First-principles data

Within PET-OMat-S (machine-learned potential), Cs₂PbZnBr₆ (P4/mmm) is found to have a volume of 37.8 Å³/atom. Within SCAN, HfRu₃ (Pm-3m) is found to have a volume of 14.9 Å³/atom. Within PET-MAD-S 1.6 (machine-learned potential), ordered LiTa₀.₅Nb₀.₅O₃ (R3) (+2% equibiaxial strain in (0001)) is found to have a volume of 11.5 Å³/atom. Experimentally, InAs (F-43m) has a volume of 27.79 Å³/atom (diffraction). Within GGA-PBE, InAs is found to have a volume of 29.4 Å³/atom. Experimentally, CaBi2 (Cmcm) has a volume of 30.82 Å³/atom (diffraction). CaBi2 (Cmcm) was studied in r²SCAN, where its volume equals 31.2 Å³/atom. ordered MgSn₀.₅Si₀.₅Sb₂ (I-4) was studied in SevenNet-0 (machine-learned potential), where its volume equals 33.6 Å³/atom. Measurements on PdHf2 (I4/mmm) find a volume of 19.48 Å³/atom (diffraction). Within GGA-PBE, PdHf₂ (Fm-3m) is found to have a volume of 22.4 Å³/atom. Pb₃Zr₂SnO₉ (Pm) was studied in MACE-MPA-0 (machine-learned potential), where its volume equals 15.0 Å³/atom. Within GGA-PBE, ordered Ta₀.₅Nb₀.₅P (P-6m2) (under an applied pressure of 8 GPa) is found to have a volume of 15.4 Å³/atom. In the lab, unstrained ZrO2 (Pca21) shows a volume of 11.28 Å³/atom (diffraction). ZrO₂ (Pca2₁) (+2% equibiaxial strain in (001)) was studied in GGA-PBEsol, where its volume equals 11.5 Å³/atom. Within GGA-PBE, ordered Mo₀.₅W₀.₅O₃ (P4mm) ([110] axis strained uniaxially by -1.2%) is found to have a volume of 14.4 Å³/atom. Within GGA-PBE, ZrWC (P3m1) (-1.5% equibiaxial strain in (11-20)) is found to have a volume of 14.2 Å³/atom. ordered Sn₀.₂₅Ge₀.₇₅ (R3m) was studied in LAK, where its volume equals 27.5 Å³/atom. Within GGA-PBE, TaNbCN (R3m) is found to have a volume of 11.1 Å³/atom. Within GFN1-xTB (tight binding), W₃NbS₆Se₂ (P3m1) is found to have a volume of 17.2 Å³/atom. Within r²SCAN, In₆P₅As (C222) (-2.4% equibiaxial strain in (001)) is found to have a volume of 25.6 Å³/atom. Within GGA-PBEsol, ScInO₃ (R32) (under an applied pressure of 8 GPa) is found to have a volume of 11.7 Å³/atom. In₂NAs (R3m) (-2% equibiaxial strain in (0001)) was studied in GGA-PBE, where its volume equals 21.6 Å³/atom. Measurements on SnO2 (P42/mnm) at ambient pressure find a volume of 11.92 Å³/atom (diffraction). rutile SnO₂ (P4₂/mnm) (under an applied pressure of 12 GPa) was studied in LDA, where its volume equals 11.3 Å³/atom. IrNi₃Ge₂Si₂ (Pm) was studied in LDA, where its volume equals 12.9 Å³/atom. Within GGA-PBEsol, RuNiGe₂ (P2₁/m) (-1.2% equibiaxial strain in (001)) is found to have a volume of 13.7 Å³/atom. As measured, unstrained Cu2CoSnSe4 (I-42m) has a volume of 22.72 Å³/atom (diffraction). Within SevenNet-0 (machine-learned potential), Cu₂CoSnSe₄ (C2) (+1% equibiaxial strain in (001)) is found to have a volume of 23.3 Å³/atom. Within PET-MAD-S 1.6 (machine-learned potential), RuRh (C2/m) (+1.6% biaxial strain in the (100) plane) is found to have a volume of 13.9 Å³/atom. RuNb₂N₃ (P-3m1) was studied in r²SCAN, where its volume equals 10.4 Å³/atom. Within GGA-PBEsol, BaHfS₃ (P3m1) is found to have a volume of 24.4 Å³/atom. Within Stillinger-Weber (force field), Cd4HgZnS6 (Cm) (at 1 GPa) is found to have a volume of 23.6 Å³/atom. Al₄NPAs₂ (R3m) was studied in MACE-MPA-0 (machine-learned potential), where its volume equals 19.3 Å³/atom. BaAl4 (I4/mmm) was studied in r2SCAN+D3(BJ), where its volume equals 23.3 Å³/atom. CrSSe (P2/m) was studied in rev-vdW-DF2 (remark: doubtful), where its volume equals 17.4 Å³/atom. TiTaCN (R3m) was studied in rev-vdW-DF2, where its volume equals 10.4 Å³/atom. Within PBE+D3(BJ), FeNbS₄ (P-6m2) (collinear AFM, moments changing sign from one (0001) plane to the next) is found to have a volume of 17.2 Å³/atom. GeSi3 (R3m) was studied in GGA-PBEsol, where its volume equals 20.6 Å³/atom.